Within PBEsol, YAuZn4 (F-43m) is found to have a reflectance at 589 nm of 67.26 %, a n at 589 nm of 2.621, an optical extinction coefficient at a wavelength of 589 nm of 4.348, a n at 193 nm of 0.938 and an optical extinction coefficient at a wavelength of 193 nm of 2.115. Within r²SCAN+D3(BJ), Lu$_{2}$Br$_{5}$ (P2$_{1}$/m, #11) (ε_[010] = +3%, uniaxial) is found to have a maximum distance from Lu to its first-shell neighbors of 3.025 Å and an average Poisson strain of -1.071 %. MgTi$_{3}$Ir$_{4}$ (R$\bar{3}$m, #166) was studied in vdW-DF-C09, where its near-Fermi-level density of states (DOS, window half-width ≈ 0.2 eV) equals 1.177 states/eV per atom. Within mBJ, Li$_{2}$Ba$_{2}$AsBi (P$\bar{6}$m2, #187) is found to have an effective mass of electrons of 0.44 mₑ. Within GAM, kesterite copper cadmium tin selenide (I$\bar{4}$, #82) is found to have an enthalpy of formation of -0.28 eV atom⁻¹. Within optB88-vdW, C$_{2}$N$_{2}$S$_{2}$Se (Pnma, #62) (pressurized to 1.5 GPa) is found to have a calculated direct gap E$_{g}$,dir of 2.181 eV. Within HSE06+D3(BJ), C$_{4}$H$_{4}$N$_{8}$O$_{2}$ (P2$_{1}$/c, #14) is found to have a calculated VBM–CBM gap of 3.49 eV. C$_{2}$N$_{2}$S$_{3}$ (Pnma, #62) was studied in MS-PBEl, where its hole eff. mass (directional harmonic avg.) equals 2.645 mₑ. NbPt$_{8}$ (I4/mmm, #139) was studied in rev-vdW-DF2, where its near-Fermi-level density of states (DOS, window half-width ≈ 0.2 eV) equals 0.897 states/eV per atom. Within HSE06, Sc$_{3}$ZnS (Cmcm, #63) is found to have an enthalpy of formation of -1.00 eV atom⁻¹. Within PBEsol, Mg$_{4}$PbP$_{2}$Sb$_{2}$ (P4/mmm, #123) (constrained to the Mg$_{4}$PbP$_{2}$As$_{2}$ lattice) is found to have a calculated VBM–CBM gap of 0.00 eV. Li2InAsI6 (R-3) was studied in MACE-MPA-0 (machine-learned potential), where its K$_{0}$ equals 11 GPa. Within HSE06, scheelite-type lutetium orthovanadate (ε$_{biax}$ = -3.6% in the (110) plane) is found to have a calculated direct gap E$_{g}$,dir of 3.841 eV. As measured, unstrained LuVO4 (I41/amd) has a band gap of 3.8 eV (single crystal). Within PBEsol, potassium trichloride (R$\bar{3}$m, #166) is found to have a single-crystal elastic constant C11 of 11.00 GPa, a single-crystal elastic constant C12 of 8.89 GPa, a single-crystal elastic constant C13 of 9.64 GPa, a single-crystal elastic constant C33 of 22.51 GPa and a single-crystal elastic constant C44 of 0.38 GPa. Within WC, La$_{3}$Si$_{4}$Sn$_{2}$ (C2/m, #12) is found to have a near-Fermi-level density of states (DOS, window half-width ≈ 0.2 eV) of 0.559 states/eV per atom. cubic double perovskite Ba$_{2}$BiTaO$_{6}$ (pressurized to 10 GPa) was studied in PBEsol, where its calculated VBM–CBM gap equals 2.27 eV. Experiment gives Ba2BiTaO6 (R-3) a band gap of 3.2 eV (film, 40 nm, optical absorption).